Computed values

crystal & space group & system & measured & functional & volume [Å³/atom] \\
\hline
tetragonal ScSeF & P4/nmm, No. 129 & - & - & SCAN+rVV10 & 15.1 \\
trigonal La3Te2S & P-3m1, No. 164 & pressure: 2 GPa & - & HSE06 & 29.8 \\
rhombohedral In2Sb2S3Se3 & R3m, No. 160 & - & - & HSE06+D3(BJ) & 23.6 \\
VMo & Pm-3m & - & - & PBEsol+SOC & 14.0 \\
monoclinic Rb2HOBr & P21/m, No. 11 & - & - & r2SCAN & 26.4 \\
KBe2BO3F2 & R32 & -2.25% biaxial strain in the (10-10) plane & unstrained KBe2BO3F2 (R32): volume 11.78 Å³/atom (diffraction) & rMS-RPBEl & 12.6 \\
trigonal SnCdTe2 & P3m1, No. 156 & - & - & LDA & 33.9 \\
rhombohedral GeBi2S2Te2 & R3m, No. 160 & - & - & vdW-DF3-opt1 & 27.7 \\
orthorhombic TiMoSi4 & F222, No. 22 & - & - & PBEsol & 13.5 \\
tetragonal CdSiN2 & I-42d, No. 122 & (001) biaxial strain, ε = +2.4% & - & HSE06 & 11.9 \\
antiperovskite Sc3AlC & Pm-3m & - & - & SCAN+rVV10 & 18.2 \\
Zr4TiGa & P4/mmm & - & - & r²SCAN+SOC & 20.9 \\